- Sc2V3Fe (P63/mmc): r2SCAN meta-GGA heat of formation 0.15 eV atom⁻¹
- Ti7Ni6 (R-3m): r2SCAN meta-GGA calculated energy band gap 0.00 eV
- HfTaV2O6 (R3): MACE-MPA-0 (machine-learned potential) (remark: not the ground state) bulk modulus B_0 182 GPa
- HfTa2AlC4 (P1), P1 ordered phase, 58% dissimilar pairs: optB88-vdW (remark: doubtful: it includes the strain energy of another functional's geometry) energy relative to the ordered C2/m structure 4.745 meV/atom
- Ga4N3P (R3m): HSE06 hybrid DFT DOS near E_F (about ±0.2 eV) 0.034 states/eV per atom
- LaY4 (Cmmm): GGA-PBEsol wavenumber of the lowest-lying optical phonon at the Brillouin zone centre (negative if imaginary) 39.69 cm⁻¹
- Sr3Mg3SeTeS4 (C2): GGA-PBEsol (remark: doubtful) average electron effective mass 0.44 m_e
- beta-SnS (Cmcm), +1% isotropic strain within the (001) plane: HSE06 hybrid DFT calculated minimum vertical band gap 1.226 eV, strain energy 0.756 meV/atom, average in-plane stress (tensile positive) 0.508 GPa; vs experiment: unstrained SnS (alpha-SnS, orthorhombic Pnma): smallest direct gap = 1.39 eV (single crystal, 27 K, spectroscopic ellipsometry)